First-principles data

Formula	Space group	Theory	Remark	Formation energy per atom [eV per atom]	measured
AlIn$_2$Sb$_3$	Imm2	PBE+D3	doubtful: it includes the strain energy of another functional's geometry	-0.13	-
CoMgPt$_2$O$_4$	P2/m	r²SCAN	doubtful: it includes the strain energy of another functional's geometry	-1.38	-
La$_2$GeSiO$_7$	Cm	MACE-MPA-0+D3(BJ) (machine-learned potential)	-	-3.10	-
Ni$_4$LaCsAs$_4$	C2/m	LDA	-	-0.49	-
Cd$_2$ZnS$_2$Se	P3m1	PET-OMat-S (machine-learned potential)	-	-0.67	-
NbGa2	P6/mmm	optB86b-vdW	-	-0.13	-
ZnHf	Pm-3m	PET-OMat-S (machine-learned potential)	-	-0.20	-
B2 RuZr	Pm-3m	GGA-PBE	-	-0.65	formation enthalpy -137 kJ/mol, or -0.712 eV/atom (calorimetry)
KAgO	R3m	MACE-MPA-0 (machine-learned potential)	-	-0.56	-
Zn$_5$CdS$_5$Te	P3m1	GGA-PBE	-	-0.66	-
Zn$_2$HgCd$_3$Se$_6$	P3m1	LDA	doubtful: it includes the strain energy of another functional's geometry	-0.46	-
GeBi2Te4	I-4m2	GGA-PBEsol	-	-0.05	GeBi2Te4 (R-3m): formation enthalpy -149.8 kJ/mol (powder, 298 K, EMF of concentration cells)